Simulation summary

| compound | symmetry | system | functional | remark | mean electron mass [m_e] | experiment |
|---|---|---|---|---|---|---|
| chalcopyrite AgAlTe2 | - | (100)-plane biaxial strain: +3% | PBEsol | - | 0.10 | - |
| In3AlP3As | Cm | -1.2% biaxial strain in the (010) plane | r2SCAN | - | 0.11 | - |
| AgCdAlTe3 | Cm, #8 | (001)-plane biaxial strain: +0.8% | HSE06 | - | 0.13 | - |
| K2H2Te | C2/c, #15 | - | HLE17 | - | 0.63 | - |
| BaGa2O4 | Pnma, #62 | - | r2SCAN | - | 0.36 | - |
| MnSO4 | Cmcm, #63 | under +1.5% shear between [010] and [100] | r2SCAN | - | 1.66 | - |
| CsClF6 | R-3m, #166 | - | TASK | doubtful | 3.95 | - |
| BaP2O4H4 | Ccce, #68 | - | r2SCAN+D4 | - | 0.72 | - |
| LiH3O2 | C2/m, #12 | (001)-plane biaxial strain: +0.75% | LDA | - | 0.53 | - |
| Ca2TiO3F2 | P4/nmm | on the lattice of Sr2TiO3F2 | HSE06 | - | 0.89 | - |
| NaAlS2 | R-3m, #166 | - | WC | - | 0.22 | - |
| SnGeSTe | Pm, #6 | uniaxially strained by +3% along [010], zero transverse strain | r2SCAN+rVV10 | - | 0.26 | - |
| SnSi5C6 | R3, #146 | uniaxial strain ε = -3% along [0001] | PBEsol | - | 0.33 | - |
| elpasolite K2LiAlH6 | - | - | r2SCAN | - | 0.49 | - |
| C2N2S | Pbca, #61 | (100)-plane biaxial strain: +3% | rVV10 | - | 1.79 | - |
| K2SnH5F | I4mm, #107 | - | PBEsol | - | 0.48 | - |
| 3R-MoSe2 | - | uniaxial strain ε = +2% along [0001] | LDA (VWN) | - | 0.58 | MoSe2 (1H monolayer, P63/mmc): electron mass = 0.8 m_e (monolayer, temperature dependence of Shubnikov-de Haas oscillation amplitude) |
| Pb5GeO8 | P-1, #2 | (001)-plane biaxial strain: -1% | rev-vdW-DF2 | doubtful | 1.45 | - |
| ScPO4 | Cmcm | - | SCAN | - | 1.33 | - |
| Nb2MoO8 | Cmm2 | +1% biaxial strain in the (001) plane | MGGAC | - | 2.43 | - |
| HgZn3SSe3 | Cm, #8 | (001)-plane biaxial strain: +2.4% | r2SCAN | - | 0.10 | - |
| RbBrF2 | R-3m | on the lattice of CsBrF2 | MGGAC | - | 1.26 | - |
| CuAgBiO3 | Pc, #7 | - | HSE12s+SOC | - | 0.63 | - |
| Al2TeO6 | P-31m, #162 | (11-20)-plane biaxial strain: -1.5% | PBEsol | - | 0.33 | - |
| ZrPt2Se6 | C2/m, #12 | (001)-plane biaxial strain: -1.2% | rev-vdW-DF2 | doubtful: the gap is so narrow that the bands may be inverted | 0.44 | - |
| CdFe2O4 | Imma | - | r2SCAN | - | 1.75 | - |
| HgZnTe2 | Pm | - | r2SCAN | - | 0.05 | - |
| C18H10I2O2S2 | P2_1/c, #14 | - | r2SCAN+D3(BJ) | - | 1.49 | - |
| InGaSTe | Ima2, #46 | at 4.5 GPa | TASK | - | 0.32 | - |
| MgZn4Se4Te | Imm2, #44 | - | mBJ | - | 0.20 | - |
| monoclinic Ba2BiTaO6 | - | (010)-plane biaxial strain: -1.5% | HSE06 | doubtful | 0.48 | - |
| Na3AlF6 | I4/mmm, #139 | at 15 GPa | HSE06 | - | 0.60 | - |